* Ru-Ir compound Ru6Ir [P-3m1, trigonal], external pressure of 3 GPa: SevenNet-l3i5 (machine-learned potential) volume 13.9 Å³ per atom
* WMo3Te8 (tungsten molybdenum telluride) [Pmm2, orthorhombic]: rev-vdW-DF2 volume 25.4 Å³ per atom
* CaCd2Sb2 (calcium cadmium antimonide) [P-3m1, trigonal]: DFT-r2SCAN volume 29.0 Å³ per atom [experiment: volume 28.44 Å³/atom (diffraction)]
* TiNb6N7 (titanium niobium nitride) [R-3m, rhombohedral]: LAK volume 11.1 Å³ per atom
* Co-Ga-Al compound Co2GaAl [P4/mmm, tetragonal], +2% biaxial strain parallel to (110): PET-MAD-S 1.6 (machine-learned potential) volume 11.7 Å³ per atom
* Ni-Cu-Al compound Ni2Cu3Al3 [C2/m, monoclinic]: DFT-PBEsol volume 12.2 Å³ per atom
* P2Pb2S7 [C2, monoclinic], [001] axis strained uniaxially by -0.5%: DFT-PBE (remark: doubtful: it relaxed to a cell whose proportions differ from the given one's by over 8%) volume 27.4 Å³ per atom
* Pt-Ag-Cu-In compound PtAgCuIn [Pmmm, orthorhombic]: WC volume 15.8 Å³ per atom
* MgZnO2 (magnesium zinc oxide) [P4mm, tetragonal], [001] axis strained uniaxially by +0.75%: DFT-PBEsol volume 9.6 Å³ per atom
* TaCo [Pm-3m]: DFT (LDA) (remark: not the ground state; doubtful) volume 13.5 Å³ per atom
* TlAs (thallium arsenide) [Pm-3m, cubic]: DFT (LDA) volume 23.2 Å³ per atom
* ZnLu2O4 (zinc lutetium oxide) [I4/mmm, tetragonal]: PET-MAD-S 1.6 (machine-learned potential) volume 11.8 Å³ per atom